Computed values

We ran PBE+D3(BJ) on body-centered cubic K (2 GPa) and found that its computed Eg is 0.00 eV. Experiment gives K (Im-3m) at ambient pressure a band gap of 0 eV (a metal, no gap).

We ran PBEsol on AlB2-type ScB₂ ((101̄0) in-plane biaxial strain of -0.8%) and found that its cell volume per atom is 9.7 Å³ per atom. Measurements on unstrained ScB2 (P6/mmm) find a volume of 10.08 Å³/atom (diffraction).

We ran PBEsol on Cs₂AgPCl₆ [Fm3̄m, No. 225] and found that its cell volume per atom is 26.1 Å³ per atom.

We ran PET-OMat-S (machine-learned potential) on AlZrC₂ [R3̄m, No. 166] and found that its elastic constant C44 is 33.79 GPa, its VRH Poisson's ratio is 0.335, its longitudinal sound velocity vl (polycrystalline) is 7.207 km s⁻¹, its aggregate shear-wave velocity VS is 3.591 km s⁻¹ and its θD from the mean sound velocity is 531.3 K.

We ran LDA on rock-salt NaF [Fm-3m] and found that its computed Eg is 6.34 eV. In experiments on it, the band gap is 11.5 eV.

When BAlP₂ [P4̄m2, No. 115] is calculated with PBEsol, the harmonic mean of the directional hole effective masses is 0.313 m₀.

When hcp Zn [P6₃/mmc, No. 194] is calculated with LDA, the DOS within ~0.2 eV of EF is 0.161 states/eV per atom and the Fermi-surface average of vF is 15.09 10⁵ m/s.

We ran PBEsol on ordered Hg₀.₅Mg₀.₅S [P3m1, No. 156] and found that its θD from the mean sound velocity is 207.8 K.

When ordered LiBr₀.₂₅Cl₀.₇₅ [Pm3̄m, No. 221] is calculated with PET-OMAD-S (machine-learned potential), the G_Hill is 21.53 GPa, the Young's modulus (Voigt–Reuss–Hill average) is 53.34 GPa, the maximum phonon frequency at Γ (simulation cell) is 299.7 cm-1, the mixing energy relative to LiCl and LiBr in the Fm3̄m structure is 12.18 meV atom⁻¹, the VRH Poisson's ratio is 0.239 and the longitudinal sound velocity vl (polycrystalline) is 4.932 km s⁻¹.

We ran PBE on GaBAs₂ [P4̄m2, No. 115] ((001) in-plane biaxial strain of -2%) and found that its E_strain is 8.262 meV atom⁻¹ and its mean biaxial stress (tension positive) is -3.677 GPa.

When TaNb₂CN₂ [P6̄m2, No. 187] is calculated with PBEsol, the elastic constant C33 is 817.6 GPa, the elastic constant C44 is 178.1 GPa, the intraband plasma frequency ωp (isotropic average) is 3.980 eV, the ħω_p,ab is 4.700 eV, the direction-averaged ρλ is 13.71 10⁻¹⁶ Ω m² and the basal-plane ρλ is 10.16 10⁻¹⁶ Ω m².

When Ir₃Cu [P6̄m2, No. 187] is calculated with r2SCAN, the elastic constant C13 is 194.2 GPa, the elastic constant C33 is 474.2 GPa, the elastic constant C44 is 87.82 GPa, the VRH Poisson's ratio is 0.314, the longitudinal sound velocity vl (polycrystalline) is 4.975 km s⁻¹ and the aggregate shear-wave velocity VS is 2.591 km s⁻¹.